{"formula": "Cd2CN2F2", "sg": "P-3m1, #164", "xc": "HSE06", "calculated smallest valence-to-conduction band separation at the same k-point [eV]": 3.36, "ρ_calc [g/cm³]": 5.35, "decomposition energy ΔE_d (compound minus competing phases) [meV per atom]": 69}
{"formula": "HfCu2Se3", "sg": "C2/m, #12", "xc": "HSE06", "calculated smallest valence-to-conduction band separation at the same k-point [eV]": 1.55, "ρ_calc [g/cm³]": 7.05, "decomposition energy ΔE_d (compound minus competing phases) [meV per atom]": -20}
{"formula": "BaSrScTaO6", "sg": "F-43m", "xc": "r2SCAN", "calculated smallest valence-to-conduction band separation at the same k-point [eV]": 3.68}
{"formula": "GaLaCs2Te4", "sg": "C2/m, #12", "xc": "HSE06", "calculated smallest valence-to-conduction band separation at the same k-point [eV]": 1.81}
{"formula": "SrTl2Te2", "sg": "P-3m1, #164", "xc": "HSE06", "calculated smallest valence-to-conduction band separation at the same k-point [eV]": 1.90, "calculated band gap with SOC [eV]": 1.18}
{"formula": "carbon disulphide", "sg": "Cmce, #64", "xc": "HSE06", "calculated smallest valence-to-conduction band separation at the same k-point [eV]": 3.80}
{"formula": "olivine-type beryllium aluminum oxide", "xc": "HSE06", "calculated smallest valence-to-conduction band separation at the same k-point [eV]": 8.33, "experimental value": "band gap 9.0 eV (chrysoberyl, single crystal)"}
{"formula": "beryllium tungstate", "sg": "I4_1/amd, #141", "xc": "r2SCAN+U", "calculated smallest valence-to-conduction band separation at the same k-point [eV]": 2.93, "calculated band gap with SOC [eV]": 2.73}
{"formula": "calcium scandate", "sg": "Imma, #74", "xc": "r2SCAN", "calculated smallest valence-to-conduction band separation at the same k-point [eV]": 3.07}
{"formula": "SnCdI6", "sg": "R3, #146", "xc": "HSE06", "calculated smallest valence-to-conduction band separation at the same k-point [eV]": 1.75}
{"formula": "Pt7PdS8", "sg": "P-4, #81", "xc": "HSE06", "calculated smallest valence-to-conduction band separation at the same k-point [eV]": 1.20, "ρ_calc [g/cm³]": 10.49, "decomposition energy ΔE_d (compound minus competing phases) [meV per atom]": 48}
{"formula": "Cs2I4O11", "sg": "P1", "xc": "HSE06", "calculated smallest valence-to-conduction band separation at the same k-point [eV]": 4.24, "calculated band gap with SOC [eV]": 4.15, "ρ_calc [g/cm³]": 4.57, "decomposition energy ΔE_d (compound minus competing phases) [meV per atom]": 35}
{"formula": "delafossite copper indium oxide", "xc": "HSE06", "calculated smallest valence-to-conduction band separation at the same k-point [eV]": 2.64, "calculated band gap with SOC [eV]": 1.68}
{"formula": "AlGa2N3", "sg": "Cmc2_1, #36", "xc": "HSE06", "calculated smallest valence-to-conduction band separation at the same k-point [eV]": 4.02, "experimental value": "AlGa2N3 (alloy, P63mc): band gap 4.09 eV (film, photoluminescence peak)"}
{"formula": "MgS2", "sg": "Pnnm, #58", "xc": "HSE06", "calculated smallest valence-to-conduction band separation at the same k-point [eV]": 3.06}
{"formula": "Cs2ZnSF2", "sg": "Pnma", "xc": "HSE06", "calculated smallest valence-to-conduction band separation at the same k-point [eV]": 4.42, "calculated band gap with SOC [eV]": 4.15, "ρ_calc [g/cm³]": 4.26, "decomposition energy ΔE_d (compound minus competing phases) [meV per atom]": 28}
{"formula": "aluminium titanate", "sg": "Cm, #8", "xc": "HSE06", "calculated smallest valence-to-conduction band separation at the same k-point [eV]": 5.11, "ρ_calc [g/cm³]": 3.85, "decomposition energy ΔE_d (compound minus competing phases) [meV per atom]": 107, "experimental value": "Al2TiO5 (phase not stated): density 3.67 g/cm³ (298 K, orthorhombic)"}
{"formula": "BeMg3Si2O8", "sg": "R3, #146", "xc": "HSE06", "calculated smallest valence-to-conduction band separation at the same k-point [eV]": 6.46}
{"formula": "GaAgTl4Te4", "sg": "I222, #23", "xc": "HSE06", "calculated smallest valence-to-conduction band separation at the same k-point [eV]": 1.44, "calculated band gap with SOC [eV]": 0.66}
{"formula": "AlZnON", "sg": "Pna2_1, #33", "xc": "r2SCANh", "calculated smallest valence-to-conduction band separation at the same k-point [eV]": 3.49, "ρ_calc [g/cm³]": 4.62}
{"formula": "Bi2Y5O6F9", "sg": "Aem2, #39", "xc": "HSE06", "calculated smallest valence-to-conduction band separation at the same k-point [eV]": 4.82}
{"formula": "rubidium beryllium phosphate", "sg": "Pna2_1, #33", "xc": "r2SCAN", "calculated smallest valence-to-conduction band separation at the same k-point [eV]": 5.97}
{"formula": "ZnCd2HgMg4Sb16", "sg": "P1, #1", "xc": "HSE06", "calculated smallest valence-to-conduction band separation at the same k-point [eV]": 0.81}
{"formula": "Sb2SiO5", "sg": "Cmc2_1, #36", "xc": "r2SCANh", "calculated smallest valence-to-conduction band separation at the same k-point [eV]": 4.43, "calculated band gap with SOC [eV]": 4.35, "ρ_calc [g/cm³]": 5.34, "decomposition energy ΔE_d (compound minus competing phases) [meV per atom]": 65}